How well do first-principles methods describe natron (Na2CO3·10H2O)?

Formation energy. Calculations give -1.213 eV/atom with r2SCAN+rVV10. Measurements give -4077 kJ/mol for Na2CO3(H2O)10, or -1.174 eV/atom (formation enthalpy, 298 K), -4081.3 kJ/mol for Na2CO3(H2O)10, or -1.175 eV/atom (formation enthalpy, natron) and -4083.6 kJ/mol for Na2CO3(H2O)10, or -1.1757 eV/atom (formation enthalpy, 298 K).

Density. Calculations give 1.56 g/cm³ with r2SCAN+rVV10. Measurements give 1.46 g/cm³ (natron), 1.44 g/cm³ (298 K), 1.45 g/cm³ (monoclinic, 290 K) and 1442 kg/m³, or 1.442 g/cm³.

Volume. Calculations give 8.44 Å³/atom with r2SCAN+rVV10. Experiment gives 8.81 Å³/atom (diffraction).